Simulation summary

monoclinic GeSSe in #7 was studied in PET-OMat-S+D3(BJ) (machine-learned potential), where its volume per atom equals 24.6 Å^3/atom.
Within Tersoff (force field), orthorhombic SiGe7 in #25 is found to have a volume per atom of 22.3 Å^3/atom.
hexagonal SiGe in #187 ((0001)-plane biaxial strain: +0.8%) was studied in Tersoff (force field), where its volume per atom equals 21.5 Å^3/atom.
FeCoB in Ima2 was studied in GGA-PBEsol, where its volume per atom equals 8.5 Å^3/atom.
tetragonal Sc6GaC2Bi in #123 (uniaxial strain ∥ [001]: +3%) was studied in DFT-LDA, where its volume per atom equals 17.7 Å^3/atom.
Within GFN1-xTB (tight binding), AgCu5I6 in Pm is found to have a volume per atom of 30.6 Å^3/atom.
Within GFN1-xTB (tight binding), rhombohedral WSSe in #160 is found to have a volume per atom of 17.5 Å^3/atom.
Y3Sc2AlN6 in P3m1 was studied in PET-OMat-S (machine-learned potential), where its volume per atom equals 12.6 Å^3/atom.
Experiment gives unstrained V3B4 (Immm) a volume of 8.52 Å³/atom (diffraction). Within GGA-PBEsol, orthorhombic V3B4 in #71 ((010)-plane biaxial strain: +1%) is found to have a volume per atom of 8.5 Å^3/atom.
Within SevenNet-0 (machine-learned potential), rhombohedral Mn2ZrTiO6 in #146 ((0001)-plane biaxial strain: -1.5%) is found to have a volume per atom of 11.8 Å^3/atom.
Within GGA-PBEsol, trigonal HgCd3S2Se2 in #156 is found to have a volume per atom of 26.7 Å^3/atom.
Within DFT-LDA, orthorhombic CaMgAsI in #25 is found to have a volume per atom of 34.7 Å^3/atom.
Within Stillinger-Weber (force field), Cd4SSeTe2 in R3m is found to have a volume per atom of 29.9 Å^3/atom.
Within revTPSS, cubic PdAg2Sn in #225 is found to have a volume per atom of 17.3 Å^3/atom.
trigonal TaSi2CGe2 in #156 was studied in PET-MAD-S 1.6 (machine-learned potential), where its volume per atom equals 18.3 Å^3/atom.
orthorhombic Ti2VMoN2 in #44 (uniaxial strain ∥ [010]: +2%) was studied in PET-OMat-S (machine-learned potential), where its volume per atom equals 12.1 Å^3/atom.